Formula; Space group; Case; Theory; Remark; Result; measured
YScTa2O8; P2; -; rSCAN; doubtful; electron effective mass 1.87 m_e; -
NaMgAs; P4/nmm; -1.2% biaxial strain in the (001) plane; PBE+D3(BJ); without LO-TO splitting; highest zone-center phonon 339 cm-1; -
GeSiN2O; P21; -; revPBE+D3(BJ)-ATM; -; electron effective mass 0.43 m_e; -
M'-type O4TaY; -; -0.75% equibiaxial strain in (001); MACE-MPA-0 (machine-learned potential); -; volume 12.6 Å³/atom; unstrained O4TaY (P2/c): volume 12.25 Å³/atom (diffraction)
Ag2CdCl6Mn; R3, rhombohedral; -; DFT-PBEsol; -; electron effective mass 0.29 m_e; -
As2Cl12Cs4Mn; R-3m, rhombohedral; -; DFT (LDA); -; magnetic moment 0.26 μB/atom; -
AuB3O6; C2; -; DFT-PBE; -; "density of states within about 0.2 eV of the Fermi level 0.161 states/eV per atom; shear modulus (Hill average) 28.03 GPa; Young's modulus (Hill average) 76.05 GPa"; -
Bi3SeTe2; P3m1, trigonal; -1% equibiaxial strain in (0001); GFN1-xTB (tight binding); -; "energy relative to the unstrained cell 1.052 meV/atom; mean in-plane stress, positive in tension -0.555 GPa"; -
AlLuP2; P3m1, trigonal; -; DFT-r2SCAN; doubtful: it includes the strain energy of another functional's geometry; formation energy -0.89 eV/atom; -
Ge3Si; P3m1, trigonal; -2.25% equibiaxial strain in (0001); DFT-r2SCAN; -; volume 21.3 Å³/atom; -
InPS2Te2; C2, monoclinic; under biaxial strain of -3% in the (001) plane, other dimensions fixed; PBE+D3(BJ); -; "mean distance to the nearest neighbour 2.305 Å; shortest distance from Te to its first shell of neighbours 2.516 Å; longest distance from Te to its first shell of neighbours 2.761 Å"; -
GeSiW; Cmcm, orthorhombic; -1% equibiaxial strain in (010); DFT-PBEsol; -; "energy relative to the unstrained cell 4.418 meV/atom; mean in-plane stress, positive in tension -5.031 GPa"; -
PdS2; P63/mmc, hexagonal; -; PBE+D3(BJ); -; energy relative to the Pbca structure 383.6 meV/atom; -
Al2AsSb; P-4m2, tetragonal; -; DFT-PBE; doubtful; static dielectric constant 12.9; -
GaS; -; sheet; DFT-PBE; -; electron affinity 3.82 eV; -
La2SSe2; P-6m2, hexagonal; -; DFT-PBE; doubtful; electron effective mass 0.90 m_e; -
As5O12P3; P1, triclinic; -; SevenNet-0+D3(BJ) (machine-learned potential); doubtful: it relaxed to a cell whose proportions differ from the given one's by over 8%; lowest optical phonon at the zone centre (negative if imaginary) 16.70 cm⁻¹; -
Ge3Pb2Si; P3m1, trigonal; -; DFT-PBEsol; -; volume 27.7 Å³/atom; -
Au2AgSi; P-6m2; at 0.5 GPa; DFT (LDA); -; volume 18.1 Å³/atom; -
Ge2NiPt3Si2; Pm, monoclinic; under biaxial strain of +3% in the (100) plane, other dimensions fixed; DFT-PBE; -; "density of states within about 0.2 eV of the Fermi level 0.343 states/eV per atom; energy relative to the unstrained cell 23.84 meV/atom; mean in-plane stress, positive in tension 7.286 GPa"; -
WMnS2Se2; P3m1; -; DFT (LDA); -; magnetic moment 0.19 μB/atom; -
GeO8Si3; C2, monoclinic; -1.5% equibiaxial strain in (001); DFT-PBEsol; -; computed band gap 4.79 eV; -
CdMg4O5; I-4m2, tetragonal; +1.6% equibiaxial strain in (001); DFT-PBEsol; -; computed smallest direct gap 1.835 eV; -
SnGe7Si4; Cm; -2.25% biaxial strain in the (010) plane; DFT-PBE; -; volume 22.8 Å³/atom; -